{"compound": "trigonal MgCuTe₂", "space_group": "P3m1", "method": "PET-OMat-S (machine-learned potential)", "lowest optical phonon at the zone centre (negative if imaginary) [cm⁻¹]": 14.98}
{"compound": "tetragonal rutile SnO₂", "method": "DFT (PBE)", "bulk modulus [GPa]": 173, "observed": "bulk modulus 205 GPa"}
{"compound": "tetragonal Ir₂Cu", "space_group": "I4/mcm", "method": "PET-OMat-S (machine-learned potential)", "bulk modulus [GPa]": 243}
{"compound": "tetragonal Sn₃C₂Ge", "space_group": "I4̄m2", "system": "uniaxial strain ε = -1% along [110]", "method": "PBE+D3(BJ)", "remark": "doubtful", "density of states within about 0.2 eV of the Fermi level [states/eV per atom]": 0.117}
{"compound": "tetragonal SnSi₂Ge₃", "space_group": "I4̄m2", "system": "+1.5% biaxial strain parallel to (001), zero out-of-plane strain", "method": "DFT (PBEsol)", "remark": "without LO-TO splitting", "highest zone-center phonon [cm-1]": 371}
{"compound": "Al2SnO5", "space_group": "Cmcm", "method": "SevenNet-0 (machine-learned potential)", "volume [Å³/atom]": 11}
{"compound": "rhombohedral CsBiF₄", "space_group": "R3̄m", "method": "DFT (PBEsol)", "remark": "doubtful", "electron effective mass [m_e]": 1.22}
{"compound": "Al2AsSb", "space_group": "R3m", "method": "DFT (PBEsol)", "remark": "without LO-TO splitting", "highest zone-center phonon [cm-1]": 355}
{"compound": "MgAgAs-type LuAuSn", "method": "DFT (PBEsol)", "volume [Å³/atom]": 24, "observed": "volume 23.58 Å³/atom (diffraction)"}
{"compound": "rhombohedral Ga₄As₃", "space_group": "R3̄m", "method": "PET-OMat-S (machine-learned potential)", "volume [Å³/atom]": 20}
{"compound": "trigonal NaLi₅Bi₂", "space_group": "P3m1", "method": "DFT (r2SCAN)", "bulk modulus [GPa]": 24}
{"compound": "monoclinic V₂WTiO₈", "space_group": "Pm", "method": "PW91", "density of states within about 0.4 eV of the Fermi level [states/eV per atom]": 0.374, "spin polarisation near the Fermi level [%]": 73.10, "largest spin moment on one atom [μB]": 1.547}
{"compound": "monoclinic TiCl₄", "space_group": "P2/c", "system": "under biaxial strain of -2.4% in the (001) plane", "method": "PBE+D3(BJ)", "lattice constant a [Å]": 5.966, "lattice constant b [Å]": 7.042, "lattice constant c [Å]": 5.931, "density [g/cm³]": 2.597, "mean distance to the nearest neighbour [Å]": 2.256, "shortest distance from Cl to its first shell of neighbours [Å]": 2.187, "observed": "unstrained TiCl4 (phase not stated): density 2.06 g/cm³ (194 K)"}
{"compound": "orthorhombic KAsO₂", "space_group": "Pbcm", "method": "DFT (PBEsol)", "lowest optical phonon at the zone centre (negative if imaginary) [cm⁻¹]": 39.49, "mean electronic relative permittivity": 3.252, "long-wavelength refractive index (mean over directions)": 1.803}
{"compound": "hexagonal SiC", "space_group": "P6₃/mmc", "system": "uniaxial strain ε = +2% along [112̄0]", "method": "DFT (PBEsol)", "density of states within about 0.2 eV of the Fermi level [states/eV per atom]": 0.112}
{"compound": "tetragonal NaYBi₆", "space_group": "P4/mmm", "system": "P = 4.5 GPa", "method": "DFT (PBEsol)", "change in volume [%]": -7.005}